When YTaO4 (C2/c) is measured, the band gap is 5.0 eV (transmittance).
Task: estimate the r²SCAN result for M-YTaO₄ in C2/c.
Answer: theoretical energy gap 4.51 eV

Task: estimate the PBE+D3(BJ) result for ilmenite-type ZnGeO₃ (+1% axial strain in the [1-100] direction).
Answer: theoretical energy gap 1.97 eV

Q: What does optB88-vdW give for AgCu2Sn in Amm2 (-0.75% biaxial strain in the (100) plane)?
A: The theoretical energy gap is 0.00 eV.

In experiments on HfSiO4 (amorphous), the band gap is 6.0 eV.
Q: What does GW (G₀W₀@PBE) give for HfSiO4 in I-4m2?
A: The theoretical energy gap is 6.07 eV.

Q: What does GGA-PBE give for Ni5AuZn6 in Pmmm (+3% biaxial strain in the (100) plane, other dimensions held)?
A: The theoretical energy gap is 0.00 eV.

Q: What does PBE+SOC give for TiSn3O8 in I-42m?
A: The theoretical energy gap is 1.76 eV.

Task: estimate the r²SCAN result for Rb₂PbO₃ in Cmcm.
Answer: theoretical energy gap 1.85 eV

As measured, SnS2 (P-3m1) has a band gap of 2.2 eV (n-type).
Q: What does GW (G₀W₀@PBE) give for 2H-SnS₂ in P-3m1?
A: The theoretical energy gap is 2.12 eV.

Task: estimate the GGA-PBEsol result for a two-dimensional structure of BiSbSTe₂.
Answer: theoretical energy gap 0.76 eV

Task: estimate the GW (G₀W₀@PBEsol) result for AlBN2 in P3m1 (-4.5% biaxial strain in the (0001) plane, other dimensions held).
Answer: theoretical energy gap 4.76 eV

Task: estimate the HSE06@PBE result for ordered Ge₀.₅Sn₀.₅Si₂N₄ in P1.
Answer: theoretical energy gap 4.25 eV

Task: estimate the AM05 result for ordered W₀.₅Mo₀.₅Ge₀.₅Si₁.₅ in Cm.
Answer: theoretical energy gap 0.00 eV

In the lab, unstrained V2O5 (Pmmn) shows a band gap of 2.2 eV.
Task: estimate the PBE0 result for V₂O₅ in C2/m (constrained to the Ta₂O₅ lattice).
Answer: theoretical energy gap 2.68 eV

Q: What does GGA-PBE give for Sn2GeSiTe8 in Pmmm?
A: The theoretical energy gap is 0.00 eV.

Q: What does revPBE give for a two-dimensional structure of WTe₂ (+1.5% equibiaxial in-plane strain)?
A: The theoretical energy gap is 0.00 eV.

Experiment gives unstrained CsMgCl3 (P63/mmc) a band gap of 8.5 eV.
Task: estimate the GGA-PBE result for hexagonal CsMgCl₃ (ε_biax = +1% in the (0001) plane, all other strains zero).
Answer: theoretical energy gap 5.05 eV